Simulation summary

PET-MAD-S 1.6 (machine-learned potential) predicts that GaN2Sc [P3m1, #156] (uniaxial strain ε = -3% along [1-100]) has an average volume per atom of 13 Å³/atom. LDA gives HgS4Se4Zn7 [P3m1, #156] an average volume per atom of 21 Å³/atom. r²SCAN-L gives Cu2GeTe3 [Imm2, #44] (uniaxial strain ε = -1.5% along [001]) a DOS near EF (about ±0.2 eV) of 0.177 states/eV per atom. LDA predicts that Ti3N4 [R-3m] has a polycrystalline shear modulus in the Voigt-Reuss-Hill approximation of 86.37 GPa, a Young's modulus E in the Hill approximation of 232.2 GPa, an elastic stiffness c11 of 420.0 GPa, an elastic stiffness c12 of 220.6 GPa, an elastic stiffness c13 of 162.3 GPa and an elastic stiffness c33 of 337.0 GPa. r²SCAN+rVV10 gives GeBi2Te4 [R-3m] (-3.6% uniaxial strain along [1-100]) (remark: without LO-TO splitting) a highest-frequency Γ mode without LO–TO splitting of 157 cm^-1. When unstrained GeBi2Te4 (R-3m) is measured, the highest zone-centre phonon is 159.8 cm⁻¹ (single crystal, 4 K, Raman scattering). PET-MAD-S 1.6 (machine-learned potential) predicts that Ba3HfO9Sn2 [P-3m1, #164] has an elastic stiffness c44 of 107.5 GPa, a polycrystalline Poisson's ratio ν (Hill average) of 0.229, a polycrystalline P-wave velocity of 6.262 km s⁻¹, a speed of sound (shear waves, polycrystal) of 3.711 km s⁻¹ and a θD^el of 504.7 K. PET-OMAD-S (machine-learned potential) gives Pt2SeS [Fmmm] (-2.25% uniaxial strain along [100], other dimensions held) (remark: without LO-TO splitting) a highest-frequency Γ mode without LO–TO splitting of 408 cm^-1. r²SCAN+D3(BJ) gives Cd3Hg2S5 [R3m] (-1% uniaxial strain along [0001]) an average volume per atom of 25 Å³/atom. SevenNet-0 (machine-learned potential) gives NiRh2Zn3 [P4/mmm, #123] a compression modulus of 176 GPa. MS0 gives BrCl3K2O2Os [Fmm2, #42] (remark: doubtful: the cell and its end members may not have kept one structure) an enthalpy of mixing ΔH_mix from the I4/mmm end members K2OsO2Cl4 and K2OsO2Br4 of 2.917 meV/atom. HSE06 predicts that InLaRb2S4 [P2/m, #10] has a calculated band gap of 2.2 eV. r²SCAN+rVV10 gives AsBrZn2 [I-42d, #122] an E_f of -0.6 eV per atom. GGA-PBEsol gives BiBr6KNa2 [R3, #146] an E_f of -1.4 eV per atom. MS1 predicts that β-BaF6Zr has an average volume per atom of 15 Å³/atom. Measurements on BaF6Zr (Cmme) find a volume of 15.02 Å³/atom (293 K, diffraction). r²SCAN+SOC gives L12 AuPd3 a DOS near EF (about ±0.2 eV) of 1.280 states/eV per atom. LDA predicts that VMnIn [I4mm] has a calculated band gap of 0.0 eV.